Simulation summary

WMoS2Se2 [P3m1], -2.4% biaxial strain in the (0001) plane / GLLB-SC / conduction-band effective mass 0.70 m0
Mo2Al [Fm-3m] / SevenNet-l3i5 (machine-learned potential) / mean atomic volume 18.4 Å3/atom
cubic AlF3, +2% biaxial strain in the (001) plane / r2SCAN+D3(BJ) / calculated band gap 8.24 eV [measured: unstrained AlF3 (R-3c): band gap = 11.0 eV (approximate value)]
ordered Hf0.75Zr0.25O2 [Pmm2], -2.4% biaxial strain in the (100) plane / MACE-MPA-0 (machine-learned potential) / elastic strain energy 10.64 meV atom⁻¹ / half-trace of the in-plane stress tensor (compression negative) -6.526 GPa
BaPbTi2O6 [P4/mmm] / DFT (r2SCAN) (remark: doubtful) / conduction-band effective mass 0.69 m0
MnNi [R-3m], on the lattice of MoNi / DFT (PBEsol) / ⟨dNN⟩ 2.642 Å / ⟨d⟩ from the Mn site to its 12 NNs 2.643 Å
Mg2ZnO3 [P-3m1], -3.6% uniaxial strain along [0001] / DFT (r2SCAN) (remark: without LO-TO splitting) / highest phonon wavenumber at q = 0 (without LO–TO splitting) 645 cm⁻¹
NaI [Fm-3m], -4.5% uniaxial strain along [111] / DFT (PBEsol) (remark: doubtful) / wavenumber of the lowest-lying optical phonon at the Brillouin zone centre (negative if imaginary) 127.4 cm⁻¹
Pb2HfTiO6 [I4mm], at 5 GPa / rev-vdW-DF2 / directionally averaged hole effective mass (harmonic mean) 0.448 m0
Li2ZnTiH8 [P-1], +1.5% uniaxial strain along [001] / DFT (PBEsol) / first-shell H bond distance (max.) 2.316 Å / average transverse strain -0.187 %
MnFe2Ni3 [P4/mmm], -1% biaxial strain in the (001) plane / DFT (LDA) / mean atomic volume 10.1 Å3/atom
rock-salt ScN / HSEsol / calculated band gap 0.84 eV [measured: band gap = 0.9 eV]
Ga2AlP3 [P3m1], +2.4% biaxial strain in the (0001) plane / MACE-MPA-0+D3(BJ) (machine-learned potential) (remark: without LO-TO splitting) / highest phonon wavenumber at q = 0 (without LO–TO splitting) 438 cm⁻¹
ScGa2Al2N5 [R3m], at 10 GPa / DFT (PBEsol) / directionally averaged hole effective mass (harmonic mean) 0.661 m0
B2 RuAl / DFT (PBE) / mean atomic volume 13.5 Å3/atom [measured: volume = 13.39 Å³/atom (diffraction)]
Pt2Ni2SiGe3 [Pm], -1.5% biaxial strain in the (010) plane / DFT (PBEsol) / mean atomic volume 14.3 Å3/atom